formula & space group & system & method & remark & 300 K lattice-scattering resistivity in the basal plane [uOhm cm] & c-axis ρ$_{e}$-ph at room temperature [uOhm cm] & λ$_{ep}$ & electron mean free path at room temperature [nm] & experimental value \\
\hline
Zr$_{3}$In & P6$_{3}$/mmc, No. 194 & - & r2SCAN & - & 89.39 & 31.62 & 0.283 & 7.232 & - \\
LuZr$_{4}$ & I4/m, No. 87 & in the ScZr$_{4}$ lattice & PBEsol & - & 50.05 & 51.32 & 1.115 & 1.773 & - \\
AlB2-type tantalum diboride & - & - & r2SCAN & - & 12.08 & 11.90 & 1.130 & 5.511 & resistivity 33 μΩ cm (AlB2 type), resistivity 14 μΩ cm (298 K, probably sintered sample) \\
Pt2Si & I4/mmm & - & PBEsol & - & 4.743 & 3.371 & 0.261 & 35.80 & Pt2Si (I4/mmm): resistivity 35.2 μΩ cm (film, 295 K, four-point probe) \\
BaZnAgGe$_{2}$ & I$\bar{4}$m2, No. 119 & - & r2SCAN & - & 23.81 & 26.82 & 0.452 & 8.617 & - \\
trinickel carbide (Ni$_{3}$C) & R$\bar{3}$c, No. 167 & - & PBEsol & - & 30.47 & 20.20 & 0.326 & 4.481 & - \\
TiNiIn & P6$_{3}$/mmc, No. 194 & - & r2SCAN & - & 68.68 & 20.15 & 0.602 & 3.321 & - \\
Zn$_{2}$LaAs$_{2}$ & P$\bar{3}$m1, No. 164 & - & r2SCAN & - & 41.70 & 390.7 & 0.648 & 3.384 & - \\
Al2WMo & P4mm & - & r2SCAN & - & 11.32 & 27.85 & 0.281 & 10.38 & - \\
SrCu$_{2}$Al$_{3}$ & P6/mmm, No. 191 & in the SrAg$_{2}$Al$_{3}$ lattice & r2SCAN & - & 17.22 & 13.14 & 0.378 & 10.47 & - \\
RuCoNiAl$_{3}$ & P4mm, No. 99 & (001) biaxial strain, ε = +2% & PBEsol & - & 10.25 & 11.64 & 0.146 & 19.33 & - \\
Mo$_{2}$NiSi$_{2}$ & P4/mbm, No. 127 & - & PBEsol & doubtful & 108.2 & 64.41 & 0.342 & 3.151 & - \\